DFT results

compound	space group	case	method	remark	result	expt.
In2Al3P2As3	#44	-	DD-RSH-CAM	-	calculated maximum gap around the Fermi energy 1.783 eV; calculated HOMO-LUMO energy gap ΔEHL 1.783 eV	-
HfTiCrSi2	#65	-	r2SCAN	-	calculated Eg 0.00 eV	-
Ta2W3Mo4	#164	-	r2SCAN+SOC	doubtful: it includes the strain energy of another functional's geometry	ΔEf -0.13 eV per atom	-
Hf5S6Se4	C2/m	sheet, 2 layers	rVV10	-	energy of cleavage 0.41 J m⁻²	-
Sr4Al5Ga	#38	-	HSE06	-	volume per atom 30.1 Å3/atom	-
Mg2Zr2Ti	#139	neutral native Zr interstitial (Zr(i)), calculated in a cell of 65 atoms	HSE12s	-	near-Fermi-level density of states (DOS, window half-width ≈ 0.4 eV) 0.579 states/eV per atom	-
La4Cu8As5P	C2	-	r2SCAN	doubtful: the cells may differ in a second way, such as a distortion that only some of them made, so their differences needn't come from the stated change	ΔEf -0.69 eV per atom	-
Rb2CaSn2Se4(010) surface	#12	film 4.2 angstroms in thickness	BEEF-vdW	-	electron affinity 3.52 eV	-
InSiTe3	#162	-	rev-vdW-DF2	doubtful: the gap is so narrow that the bands may be inverted	electron effective mass m* 0.23 mₑ	-
Cd2ZnSeTe2	Cm	-	r2SCAN	-	electron effective mass m* 0.10 mₑ	-
TaCuGe	Pnma	-	BEEF-vdW	-	near-Fermi-level density of states (DOS, window half-width ≈ 0.4 eV) 0.248 states/eV per atom	-
Yb2RuH6	#225	neutral interstitial He (He(i)), 36 atoms per supercell, pure elements as reference	SCAN+rVV10	doubtful: it includes the strain energy of another functional's geometry	defect formation energy 1.00 eV	-
stannous selenide(100) surface	#87	film 11.4 angstroms in thickness	HSE06	-	calculated Eg 1.80 eV	bulk SnSe (Pnma): band gap 0.85 eV (300 K, infrared absorption edge)
Hf2N2O(010) surface	#11	film 5.1 angstroms in thickness	HSE06	-	calculated Eg 2.39 eV	-
NbTi5C6(010) surface	#12	film 4.6 angstroms in thickness	v2-sregTM	-	electron work function 4.03 eV	-
YTi2Ir2	I4/mmm	-	r2SCAN	-	near-Fermi-level density of states (DOS, window half-width ≈ 0.2 eV) 0.940 states/eV per atom	-